Within PBE+D3(BJ), Ga substituting for Zn (site 1 of 2) in MgZnO2 (C2/m) (1 in 9) (remark: doubtful: it includes the strain energy of another functional's geometry) is found to have a substitution energy of 0.9 eV.
Within PET-OMAD-S (machine-learned potential), the (11-20) surface of Ga2PAs (P3m1) (4.0 Å film) is found to have a surface energy σ of 0.6 J m-2.
Within r2SCAN, a two-dimensional crystal of HfVTe4 (P2/m) (1 layer) is found to have a work function Φ of 5.1 eV.
In the lab, TaC (fcc metal sublattice, Fm-3m) shows a formation enthalpy of -140 kJ/mol (298 K). TaC (P63mc) was studied in LDA (remark: doubtful: it includes the strain energy of another functional's geometry), where its formation enthalpy equals 0.0 eV/atom.
Within LDA, the (100) surface plane of Ta5VC6 (C2/m) (19.8 Å film) is found to have a surface energy σ of 1.7 J m-2.
Within PBE, the (11-20) surface plane of Y3Si2I (P-3m1) (8.3 Å film) is found to have a DOS near EF (about ±0.2 eV) of 0.490 states/eV per atom.
Within PBEsol, the (100) surface of SnSi2Ge3 (I-4m2) (8.1 Å film, hydrogen-capped) is found to have an E_surf with the bulk solid and H2 molecules as reference states of 0.285 J m-2.
The (110) surface of thortveitite (Sc2Si2O7) (C2/m) (15.4 Å film) was studied in LDA, where its conduction band minimum below the vacuum level equals 3.6 eV.
Within r2SCAN, the (10-10) surface plane of MgS (P63mc) (6.9 Å film) is found to have an ionization energy of 6.5 eV.
When MoS2 (2H monolayer, P63/mmc) is measured, the ionisation energy is 6.02 eV (monolayer, UPS). A sheet of 3R-MoS2 (R3m) (3 layers) was studied in HSE06@PBE (remark: doubtful), where its ionization energy equals 5.5 eV.
A neutral Sn monovacancy (site 1 of 2) in SnSi4 (Cm) (30-atom cell) was studied in PBE, where its average outward movement of the atoms coordinating the defect site equals -0.365 Å and its largest host-atom relaxation distance equals 0.673 Å.
Ta2WNbMo2C3N3 (Cm) was studied in PET-OMat-S (machine-learned potential), where its polycrystalline transverse sound velocity equals 3.707 km/s and its θD from the mean sound velocity equals 560.6 K.
As measured, CdTe (P63mc) has a band gap of 1.47 eV (film, UV-Vis absorption). Within HSE06@PBE, wurtzite CdTe (P63mc) is found to have a calculated band-gap energy of 1.5 eV.
As measured, PbS (Fm-3m) has an ionisation energy of 5 eV (photoemission threshold). The (110) surface plane of galena (PbS) (12.5 Å film) was studied in PW91, where its ionization energy equals 4.6 eV.
Within PBEsol, a neutral N monovacancy in wurtzite GaN (P63mc) (36-atom cell) (remark: doubtful) is found to have a net μ_spin per cell of 0.410 μB and a largest atomic spin magnetic moment of 0.034 μB.
A sheet of MnP2SnSeS5 was studied in MACE-MPA-0 (machine-learned potential) (remark: doubtful: the cell and its end members may not have kept one structure), where its ΔE_mix vs. isostructural 2D MnP2SnS6 and 2D MnP2SnSe6 equals -0.048 meV per atom.
A neutral N-on-C antisite defect in Ti3CN2 (P-3m1) (24-atom cell, from the pure elements) was studied in PET-OMat-S (machine-learned potential), where its E_form equals -1.7 eV.
CoZn (P63/mmc) was studied in PET-OMat-S (machine-learned potential), where its incompressibility equals 138 GPa.
Within LAK, Ba2MnCoO6 (P-3m1) is found to have a total magnetic moment per atom of 0.4 μB per atom.
A neutral Ga monovacancy in GaAl3As3Sb (R3m) (32-atom cell) was studied in r2SCAN, where its average outward movement of the atoms coordinating the defect site equals -0.214 Å and its largest host-atom relaxation distance equals 0.613 Å.
Within PBE, the (11-20) surface of Si3CGe2 (P3m1) (3.6 Å film) is found to have an ionization energy of 4.9 eV.
N substituting for O in NbO (Pm-3m) (1 in 12) was studied in PBEsol, where its DOS near EF (about ±0.4 eV) equals 0.353 states/eV per atom.
Within r2SCAN, the (11-20) surface of wurtzite SiGe (P63mc) (5.8 Å film, hydrogen-capped) is found to have an ionization energy of 5.3 eV.
Within PBE, a two-dimensional crystal of Hf3SeS5 (P31m) (2 layers) (remark: doubtful) is found to have an ionization energy of 6.3 eV.